{"compound": "MgHgSn2P4", "space_group": "I-4", "system": "under uniaxial strain of -1.6% in the [001] direction", "method": "DD-RSH-CAM", "calculated bandgap [eV]": 1.2}
{"compound": "InGeS", "space_group": "P4/nmm", "method": "MACE-MPA-0 (machine-learned potential)", "remark": "without LO-TO splitting", "maximum zone-center phonon frequency (no LO-TO splitting) [1/cm]": 181}
{"compound": "TaNi2Al3", "space_group": "P4/mmm", "method": "PET-OMat-S (machine-learned potential)", "E_f [eV atom⁻¹]": -0.5}
{"compound": "PGaO2S", "space_group": "P4mm", "method": "HSE06+D3", "mass density [g/cc]": 4.136, "mean NN distance [Å]": 2.011, "cell parameter a [Å]": 3.492, "length of lattice vector c [Å]": 5.425, "mean distance d_avg of the 4 nearest atoms from the P site [Å]": 2.022}
{"compound": "IrPdCuGa", "space_group": "F-43m", "method": "HSEsol+SOC", "volume per atom [Å³ per atom]": 13}
{"compound": "Ta3Ni", "space_group": "Pm-3n", "system": "lattice parameters set to Ta3Pd values", "method": "WC", "net spin moment [μ_B/atom]": 0.0}
{"compound": "SbNS2F6", "space_group": "C2/m", "system": "at 3 GPa", "method": "rVV10", "lowest zone-centre optic mode frequency (negative when imaginary) [1/cm]": 68.41}
{"compound": "AgSbTe", "space_group": "C2/c", "method": "DFT-r2SCAN", "remark": "without LO-TO splitting", "maximum zone-center phonon frequency (no LO-TO splitting) [1/cm]": 174}
{"compound": "Bi2Sb4As3Se3", "space_group": "P-1", "method": "DFT-r2SCAN", "remark": "doubtful: the cell and its end members may not have kept one structure", "mixing energy relative to Bi2AsSe and Sb2AsSe in the R-3m structure [meV atom⁻¹]": 1.579}
{"compound": "infinite-layer SrCuO2", "system": "under uniaxial strain of +0.75% in the [100] direction", "method": "PET-OMAD-S (machine-learned potential)", "remark": "without LO-TO splitting", "maximum zone-center phonon frequency (no LO-TO splitting) [1/cm]": 516, "experiment": "unstrained SrCuO2 (Cmcm): highest zone-centre phonon = 580 cm⁻¹ (single crystal, polarized far-infrared reflectivity fit)"}
{"compound": "Ga4PAs2Sb", "space_group": "I-4", "method": "DFT-HSE06", "calculated bandgap [eV]": 1.2}
{"compound": "NbCo5", "space_group": "Cmmm", "system": "lattice parameters set to NbIr5 values", "method": "r2SCAN+rVV10", "net spin moment [μ_B/atom]": 1.4}